Simulation summary

At the PBEsol level, monoclinic Ga$_{2}$AlLuO$_{6}$ in #8 shows an atomic volume of 12 A^3/atom. At the PBEsol level, In2Ga3As5 in C2 shows a lattice parameter a of 13.03 Å, a length of lattice vector b of 5.846 Å, a lattice parameter c of 9.217 Å, a density of 5.423 g/cm3, a mean nearest-neighbor separation of 2.498 Å and an angle between the a and c axes of the conventional cell of 134.8 °. According to PBEsol, a neutral Mo vacancy in MoNiP in P-62m (27-atom cell) has an average nearest-neighbor outward relaxation at the defect site of -0.020 Å and a largest displacement magnitude among host-lattice atoms of 0.064 Å. At the PBE+D3 level, trigonal Al$_{2}$GaN$_{3}$ in #156 shows a computed largest E$_{g}$ near the Fermi energy of 3.068 eV and a computed electronic gap between occupied and empty levels of 3.068 eV. In experiments on Al2GaN3 (alloy, P63mc), the band gap is 4.87 eV (film, optical transmittance and reflectance). According to r2SCAN, Zn2SiGeN4 in Pc has a hole eff. mass (directional harmonic avg.) of 1.054 m₀. According to PBE, cubic LiPd$_{3}$ in #221 has a lattice parameter a of 3.879 Å, a density of 9.279 g/cm3, a mean nearest-neighbor separation of 2.743 Å and a minimum interatomic distance of 2.743 Å. According to PBE, rock-salt ZnO in Fm-3m has an atomic volume of 10 A^3/atom. As measured, ZnO (P63mc) has a volume of 11.90 Å³/atom (293 K, diffraction). According to PBEsol, a neutral Al vacancy in delafossite AlAuO$_{2}$ in #166 (28-atom supercell) has an average nearest-neighbor outward relaxation at the defect site of 0.213 Å and a largest displacement magnitude among host-lattice atoms of 0.214 Å. According to PBE, a neutral Sb vacancy (next to 4 In and 2 Sb) in monoclinic ordered In$_{0.5}$Ga$_{0.5}$Sb in #8 (relative to the pure elements, supercell of 32 atoms) (remark: doubtful: it includes the strain energy of another functional's geometry) has an E$_{form}$ of 0.1 eV. According to PBE, a neutral S-on-Te antisite in monoclinic ordered SiTe$_{0.5}$S$_{1.5}$ in #5 (36-atom supercell) has an average nearest-neighbor outward relaxation at the defect site of -0.150 Å and a largest displacement magnitude among host-lattice atoms of 0.232 Å. At the MACE-MPA-0 (machine-learned potential) level, a sheet of CdSbO3 (remark: doubtful: this method may have relaxed the cell to another structure than the given one) shows a Γ-point frequency of the computational cell's topmost phonon branch of 626.8 1/cm. According to PBE, a neutral Ga-on-Al antisite in trigonal AlGa$_{2}$As$_{3}$ in #156 (24-atom supercell) has an average nearest-neighbor outward relaxation at the defect site of 0.013 Å and a largest displacement magnitude among host-lattice atoms of 0.015 Å. According to MACE-MPA-0 (machine-learned potential), monoclinic V$_{2}$InMnO$_{8}$ in #12 has an atomic volume of 14 A^3/atom. According to PBE, a neutral Ni vacancy (next to 1 Co, 4 Fe and 7 Pt) in Fe3CoPt5Ni3 in P2/m (24-atom cell, from the pure elements) has an E$_{form}$ of 1.5 eV. According to PBE+D3(BJ), a 2D sheet of monoclinic PtSn$_{2}$S$_{2}$Se$_{4}$ in #8 (layer count 2) has a mean nearest-neighbor separation of 2.546 Å, a height difference Δz between the highest and lowest atoms of 8.988 Å and an average interlayer spacing of 5.750 Å. At the rev-vdW-DF2 level, a (110) slab of orthorhombic HgYCsSe$_{3}$ in #63 (4.1-Å-thick slab) shows an E$_{vac}$ − E$_{VBM}$ of 4.9 eV.